Simulation summary

orthorhombic ScLu3CS3 (#38) by PBEsol → density of states within about 0.4 eV of the Fermi level 0.274 states/eV per atom, energy of mixing from Sc4CS3 and Lu4CS3 in the Cmmm structure 11.52 meV/atom
monoclinic Ge3Si8C (#8), neutral V_Ge (next to 2 Ge and 2 Si), 36-atom cell by TM → density of states within about 0.4 eV of the Fermi level 0.125 states/eV per atom
L12 PuPd3 (Pm-3m) by r2SCAN → volume 17.2 Å³/atom; vs experiment: volume = 17.17 Å³/atom (diffraction)
EuF3 (Pnma), (010) surface, 10.5 Å film by r2SCAN → surface energy 0.59 J/m2
Na2BeGeSe4 (I-4) by PBEsol+D3(BJ) → calculated widest gap near the Fermi level 1.968 eV, calculated gap between filled and empty levels 1.968 eV
monoclinic MnSn2Te4 (100) (#12), 20.3 Å film by PBEsol+DMFT → calculated band gap 0.00 eV
PtPd4Ag4 (I4/mmm) by r2SCAN → volume 15.9 Å³/atom
Fr2AgSbCl6 (Fm-3m), neutral Cl vacancy, 30-atom cell by r²SCAN+D3(BJ) → net spin moment of the cell 1 μB, largest spin moment on one atom 0.371 μB
trigonal Rh2RuZr3 (#164) by r2SCAN → density of states within about 0.2 eV of the Fermi level 0.848 states/eV per atom
In2TeS4 (C2/m) by r²SCAN+D3(BJ) → energy of formation -0.52 eV/atom
rhombohedral WCoMg2O6 (#146) by HSE03 → calculated widest gap near the Fermi level 3.289 eV, calculated gap between filled and empty levels 3.289 eV, largest spin moment on one atom 2.653 μB
WTaMoRu5 (Cm) by r2SCAN → density of states within about 0.4 eV of the Fermi level 0.831 states/eV per atom, shear modulus (Hill average) 114.7 GPa, Young's modulus (Hill average) 304.4 GPa, highest zone-centre vibration of the computed cell 255.8 cm⁻¹, energy of mixing from WMo2Ru5 and WTa2Ru5 in the Fmm2 structure -0.030 meV/atom, Poisson's ratio (Hill average) 0.328
cubic AlFeMnTi (#216) by MACE-MPA-0 (machine-learned potential) → bulk modulus 152 GPa
monoclinic Zn7Ag5La (100) (#5), 9.1 Å film by PBEsol → mean distance to the nearest neighbour 2.621 Å, distance between the film's outermost nuclei 9.113 Å, shortest distance between two atoms 2.533 Å
tetragonal nickel aluminate (#141) by PBEsol → lattice constant a 5.705 Å, lattice constant c 8.070 Å
HMnCl3, sheet by r2SCAN → ionization energy 6.48 eV
hexagonal Fe6BGe2 (#189) by MGGAC → density of states within about 0.4 eV of the Fermi level 0.435 states/eV per atom, spin polarisation near the Fermi level -63.92 %, largest spin moment on one atom 2.535 μB
ZrCoGa2 (Cmcm) by r²SCAN-L → density of states within about 0.2 eV of the Fermi level 0.504 states/eV per atom
orthorhombic BeRbCl3 (010) (#36), 20.6 Å film by MS2 (remark: doubtful: it includes the strain energy of another functional's geometry) → surface energy 0.11 J/m2
Mn2Nb Laves phase, neutral V_Mn (site 1 of 2), 36-atom cell, Nb-rich by SCAN (remark: doubtful: it includes the strain energy of another functional's geometry) → defect formation energy 2.36 eV
MoPt3 (P4/mmm) by HSE06 → density of states within about 0.4 eV of the Fermi level 0.595 states/eV per atom
R-phase bismuth ferrite, Au_Bi, 1 in 8 by r²SCAN+rVV10 → net spin moment of the cell 0.000 μB, largest spin moment on one atom 3.879 μB
monoclinic In4PbBaO8 (#10) by BEEF-vdW → calculated band gap 0.21 eV
La5CuBi3 (P63/mcm) by PBEsol → density of states within about 0.4 eV of the Fermi level 1.055 states/eV per atom